DFT results

A sheet of HfMoSe4 (on the lattice of VMoSe4) was studied in vdW-DF-cx, where its density of states within about 0.2 eV of the Fermi energy equals 0.551 states/eV per atom.
SrCd3Se4 (strontium cadmium selenide) (Pm-3m, #221) was studied in PET-OMat-S (machine-learned potential), where its formation energy from the elements equals -0.81 eV/atom.
Ge3Si13 (Pm, #6) was studied in Tersoff (force field), where its V/N equals 20.5 Å³/atom.
HgZnOSe (P3m1, #156) was studied in r2SCAN+rVV10, where its density of states within about 0.2 eV of the Fermi energy equals 0.292 states/eV per atom and its mean carrier speed at the Fermi energy equals 2.790 10⁵ m/s.
Within DFT-PBE, Zr3Ge3N8 (R3, #146) is found to have a mass density of 5.195 g/cm³, an average nearest-neighbor distance of 1.914 Å, a lattice parameter along the a axis of 10.08 Å, a c-axis length of 6.577 Å and a mean Zr-site bond distance (CN = 4) of 2.059 Å.
α-NiS was studied in TPSS, where its density of states within about 0.2 eV of the Fermi energy equals 0.614 states/eV per atom and its mean carrier speed at the Fermi energy equals 3.566 10⁵ m/s.
Sr2SnRuO6 (I4/m) was studied in SevenNet-l3i5 (machine-learned potential), where its lowest zone-center optical phonon frequency (negative if imaginary) equals -75.70 cm⁻¹.
intermetallic W4Mo3 (Fmm2, #42) (-1.5% biaxial strain in the (001) plane, other dimensions held) was studied in DFT-PBEsol, where its average nearest-neighbor distance equals 2.684 Å, its minimum distance from Mo to its nearest neighbors equals 2.684 Å and its longest Mo bond length in the first coordination shell equals 2.710 Å.
In experiments on AgNO3 (Pbca), the refractive index is 1.729 (at 589 nm). Within PBE+D3(BJ), AgNO3 (R3m, #160) is found to have a mean electronic dielectric constant ε∞ of 3.305, an orientationally averaged refractive index in the long-wavelength limit of 1.818 and a Δn (ne − no) of -0.348.
Rb3GaP2 (rubidium gallium phosphide) (C2/c, #15) was studied in PBE0@PBE, where its calculated electronic band gap equals 2.40 eV.
fluorite-type PtAl2 (Fm-3m) was studied in DFT-PBEsol (remark: without LO-TO splitting), where its maximum zone-center phonon frequency (no LO-TO splitting) equals 304 cm⁻¹.
Sc5InN6 (scandium indium nitride) (Cmmm, #65) (+2% biaxial strain in the (100) plane) was studied in DFT-PBE, where its average electron effective mass equals 0.28 m_e.
A two-dimensional structure of NbS2 (niobium sulfide) was studied in WC, where its WF equals 6.12 eV.
Within DFT-PBE, MgSc6HfO12 (magnesium scandium hafnium oxide) (C2, #5) is found to have a V/N of 14.2 Å³/atom.
ScBiSe2Te (R3m, #160) was studied in PET-OMat-S+D3(BJ) (machine-learned potential) (remark: without LO-TO splitting), where its maximum zone-center phonon frequency (no LO-TO splitting) equals 251 cm⁻¹.
Within revPBE, LuNbO4 (lutetium niobium oxide) (P-4m2, #115) (remark: doubtful) is found to have an average electron effective mass of 0.64 m_e.
When CsGa7 (R-3m) is measured, the volume is 22.97 Å³/atom (diffraction). intermetallic CsGa7 (R-3m, #166) was studied in PET-OMat-S (machine-learned potential), where its V/N equals 24.0 Å³/atom.
Within DFT-PBEsol, CrZrHfN3 (chromium zirconium hafnium nitride) (P3m1, #156) is found to have a magnetic moment per atom of 0.00 μB/atom.
Ni4GeSi3 (Pm, #6) (at 4 GPa) was studied in DFT-PBE (remark: doubtful), where its density of states at the Fermi level equals 0.246 states/eV per atom.
CaMnN2 (calcium manganese nitride) (P6_3/mmc, #194) (no spin) was studied in rSCAN (remark: doubtful: it includes the strain energy of another functional's geometry), where its energy difference ΔE with respect to the ferromagnetically initialised state equals 1649 meV per Mn atom.
Within MACE-MPA-0 (machine-learned potential), beta-Li3N (P63/mmc) (+0.75% biaxial strain in the (10-10) plane) is found to have a strain energy Es of 0.461 meV/atom and a mean in-plane stress (negative in compression) of 1.117 GPa.
ScIn3O6 (scandium indium oxide) (R3, #146) (+0.8% biaxial strain in the (0001) plane) was studied in DFT-PBE, where its V/N equals 13.0 Å³/atom.
Within PBE+D3, InGa4As2Sb3 (R3m, #160) (+3% biaxial strain in the (0001) plane, other dimensions held) is found to have a density of states within about 0.2 eV of the Fermi energy of 0.037 states/eV per atom.
β-Sn3N4 (+1% biaxial strain in the (0001) plane) was studied in PBEsol+D3, where its V/N equals 17.1 Å³/atom.
intermetallic Ti2CdPb (Pmmm, #47) was studied in DFT-PBEsol, where its density of states within about 0.4 eV of the Fermi energy equals 0.927 states/eV per atom.
CuAl3 (C2/m) was studied in RPBE, where its density of states within about 0.2 eV of the Fermi energy equals 0.355 states/eV per atom.
Within PBE+SOC, Ag2CuSn (Pmn21) (at 12 GPa) is found to have a density of states within about 0.2 eV of the Fermi energy of 0.232 states/eV per atom.
Experiment gives unstrained ZnTe (F-43m) a volume of 28.08 Å³/atom (diffraction). cubic ZnTe (-0.75% biaxial strain in the (001) plane) was studied in MACE-MPA-0 (machine-learned potential), where its V/N equals 29.7 Å³/atom.
InSe (indium selenide) (F-43m, #216) was studied in PBE+D3, where its V/N equals 34.9 Å³/atom.
fluorite-type CoSi2 (Fm-3m, #225) (-1.5% biaxial strain in the (111) plane) was studied in GFN1-xTB (tight binding), where its lowest zone-center optical phonon frequency (negative if imaginary) equals 314.5 cm⁻¹.
YSc2AlN4 (yttrium scandium aluminum nitride) (Cm, #8) (-0.75% biaxial strain in the (100) plane) was studied in DFT-PBEsol (remark: doubtful: the gap is so narrow that the bands may be inverted), where its harmonic mean of the directional hole effective masses equals 0.537 m_e.
In the lab, SnO2 (P42/mnm) shows a volume of 11.91 Å³/atom (diffraction). SnO2 (P3221) was studied in DFT-PBE, where its V/N equals 18.0 Å³/atom.